As measured, YMnSi (P4/nmm) has a = 3.978, c = 7.152 Å (powder X-ray diffraction). r2SCAN meta-GGA gives yttrium manganese silicide (YMnSi) (P4/nmm) an a of 3.904 angstrom, a c lattice constant of 7.292 angstrom, a volumetric mass density of 5.138 g cm⁻³ and an average distance from each atom to its closest neighbor of 2.608 angstrom.
As measured, VInO4 (Cmcm) has a = 5.758, b = 8.53, c = 6.587 Å (powder X-ray diffraction, on the paper's own axes). As measured, VInO4 (phase not stated) has a density of 4.61 g/cm³ (crystalline phase). r2SCAN meta-GGA predicts that VInO₄-III has an a of 5.756 angstrom, a unit-cell edge length b of 8.518 angstrom, a c lattice constant of 6.661 angstrom, a volumetric mass density of 4.673 g cm⁻³, an average distance from each atom to its closest neighbor of 1.781 angstrom and a mean bond length at the In site for 6-fold coordination of 2.169 angstrom.
r2SCAN meta-GGA predicts that ZnBeSTe (R3m) (-0.8% [0001] uniaxial strain) has an a of 3.914 angstrom, a c lattice constant of 19.25 angstrom, a volumetric mass density of 4.567 g cm⁻³, an average distance from each atom to its closest neighbor of 2.337 angstrom, a shortest center-to-vertex distance in the Te coordination polyhedron of 2.418 angstrom and a distance from tellurium to the furthest atom in its first coordination sphere of 2.532 angstrom.
In the lab, Nb3In (Pm-3n) at ambient pressure shows a = 5.304 Å (annealed). r2SCAN meta-GGA predicts that Nb3In (Pm-3n) (at 12 GPa) has an a of 5.195 angstrom, a volumetric mass density of 9.324 g cm⁻³, an average distance from each atom to its closest neighbor of 2.674 angstrom, a shortest center-to-vertex distance in the In coordination polyhedron of 2.904 angstrom, a distance from indium to the furthest atom in its first coordination sphere of 2.904 angstrom and a relative volume change of -6.345 %.
As measured, CaMg2Sb2 (Al2CaSi2 type, P-3m1) at ambient pressure has a density of 3.95 g/cm³ (direct density measurement). As measured, CaMg2Sb2 (P-3m1) at ambient pressure has a = 4.649, c = 7.561 Å (polycrystal, powder X-ray diffraction). DFT (PBEsol) gives calcium magnesium antimonide (CaMg₂Sb₂) (P3̄m1) (pressure: 4 GPa) an a of 4.537 angstrom, a c lattice constant of 7.214 angstrom, a volumetric mass density of 4.290 g cm⁻³, an average distance from each atom to its closest neighbor of 2.853 angstrom, a shortest center-to-vertex distance in the Mg coordination polyhedron of 2.784 angstrom and a distance from magnesium to the furthest atom in its first coordination sphere of 2.852 angstrom.
r2SCAN meta-GGA predicts that magnesium zirconium oxide (Mg₂ZrO₄) (Pbam) has an a of 5.149 angstrom, a unit-cell edge length b of 9.993 angstrom, a c lattice constant of 3.117 angstrom, a volumetric mass density of 4.221 g cm⁻³, an average distance from each atom to its closest neighbor of 2.036 angstrom and a mean bond length at the Zr site for 6-fold coordination of 2.099 angstrom.
r2SCAN meta-GGA gives AlGaNAs (P3m1) (pressure: 6 GPa) an a of 3.509 angstrom, a c lattice constant of 5.875 angstrom, a volumetric mass density of 4.920 g cm⁻³, an average distance from each atom to its closest neighbor of 2.029 angstrom, a shortest center-to-vertex distance in the Al coordination polyhedron of 1.858 angstrom and a distance from aluminum to the furthest atom in its first coordination sphere of 1.858 angstrom.
r2SCAN meta-GGA gives Ag₃Au₅ intermetallic (Amm2) an a of 4.830 angstrom, a unit-cell edge length b of 5.714 angstrom, a c lattice constant of 10.12 angstrom, a volumetric mass density of 15.55 g cm⁻³ and an average distance from each atom to its closest neighbor of 2.854 angstrom.
r2SCAN+D3(BJ) gives AgGeSeS₂ (C2/m) (ε_biax = +3% in the (001) plane) an a of 13.51 angstrom, a unit-cell edge length b of 3.647 angstrom, a c lattice constant of 9.618 angstrom, a volumetric mass density of 4.553 g cm⁻³, an average distance from each atom to its closest neighbor of 2.311 angstrom and a shortest center-to-vertex distance in the Ag coordination polyhedron of 2.496 angstrom.
r2SCAN meta-GGA predicts that Mg₂OS (Pmmn) (pressure: 4 GPa) has an a of 3.463 angstrom, a unit-cell edge length b of 3.954 angstrom, a c lattice constant of 7.757 angstrom, a volumetric mass density of 3.023 g cm⁻³, an average distance from each atom to its closest neighbor of 2.121 angstrom and a shortest center-to-vertex distance in the S coordination polyhedron of 2.502 angstrom.
As measured, Pd4S (P-421c) has a = 5.115, c = 5.59 Å (tetragonal, Pd4Se type) and a density of 10.27 g/cm³ (single crystal, 298 K). r2SCAN meta-GGA gives palladium sulfide (Pd₄S) (P4̄2₁c) an a of 5.150 angstrom, a c lattice constant of 5.616 angstrom, a volumetric mass density of 10.21 g cm⁻³, an average distance from each atom to its closest neighbor of 2.345 angstrom, a shortest center-to-vertex distance in the Pd coordination polyhedron of 2.345 angstrom and a distance from palladium to the furthest atom in its first coordination sphere of 2.486 angstrom.
r2SCAN meta-GGA gives PtCu₂Al intermetallic (F4̄3m) an a of 5.938 angstrom, a volumetric mass density of 11.08 g cm⁻³ and an average distance from each atom to its closest neighbor of 2.571 angstrom.